Q: What does DFT (PBEsol) give for Sc₂InN₃ (C2/m, No. 12)?
A: The lattice parameter a is 16.60 Å, the length of lattice vector b is 3.212 Å and the c is 5.560 Å.

Task: estimate the DFT (PBE) result for Cu₅NiSn₂ (Pmm2, No. 25).
Answer: density of states within about 0.4 eV of the Fermi energy 0.367 states/eV per atom

Task: estimate the DFT (PBE) result for Ga3PAs2 (Imm2).
Answer: V/N 23 A^3/atom

Task: estimate the DFT (PBEsol) result for a thin film exposing the (101) face of Ni₂TlS₂ (approx. thickness 7 Å, O instead of the outermost S).
Answer: vacuum work function 4.7 eV

Task: estimate the SevenNet-0+D3(BJ) (machine-learned potential) result for MoSeTe (R3m).
Answer: single-crystal elastic constant C44 10.34 GPa and Poisson's ratio (Hill) 0.344

Task: estimate the optB88-vdW result for double perovskite LiLa₂RuO₆ (remark: not the ground state).
Answer: max. atomic spin moment ms 1.792 Bohr magnetons
When it is measured, the ordered moment is 2.2 μB (for Ru, give or take 0.2, by neutron diffraction).

Task: estimate the PBE+D3(BJ) result for a sheet of MoSSe (P3m1) (4 layers).
Answer: avg. NN distance rNN 2.445 Å, separation of the outermost nuclei along the surface normal 21.98 Å and avg. interlayer spacing 6.265 Å

Q: What does GFN1-xTB (tight binding) give for Oᵢ⁰ in Si₃C (P-4m2, No. 115) (32-atom simulation cell)?
A: The density of states within about 0.4 eV of the Fermi energy is 0.122 states/eV per atom.

Task: estimate the DFT (PBEsol) result for the (111) facet of awaruite (FeNi₃) (4.0 Å thick layer).
Answer: specific surface energy 2.3 J/m2

Q: What does SevenNet-l3i5 (machine-learned potential) give for S_N (site 1 of 8) in Ge₅HfN₈ (Pm, No. 6) (substitution level 1/16)?
A: The ΔE_sub is 0.9 eV.

Task: estimate the DFT (LDA) result for the (010) facet of aluminium selenide (Al₂Se₃) (Cc, No. 9) (13.4 Å thick layer).
Answer: VBM depth below vacuum 6.2 eV

Q: What does DFT (PBEsol) give for Ta₂Nb₄AsP₅ (Imm2, No. 44)?
A: The enthalpy of formation is -1.0 eV per atom.

Q: What does DFT (PBEsol) give for the ZrMoP₂(010) surface (Imm2, No. 44) (6.8 Å thick layer)?
A: The density of states within about 0.2 eV of the Fermi energy is 0.663 states/eV per atom.

Q: What does DFT (LDA) give for ordered Ge₀.₁Si₀.₉ (R3m, No. 160) (remark: doubtful)?
A: The theoretical widest gap in the density of states around EF is 0.508 eV and the theoretical energy gap between occupied and unoccupied states is 0.508 eV.

Q: What does DFT (PBE) give for the (100) surface of Ga2AlP3 (I-4m2) (7.7 Å film)?
A: The VBM depth below vacuum is 5.5 eV.

Task: estimate the DFT (PBE) result for ordered Sr₀.₅Ca₀.₅TiO₃ (Fm-3m, No. 225).
Answer: enthalpy of formation -3.1 eV per atom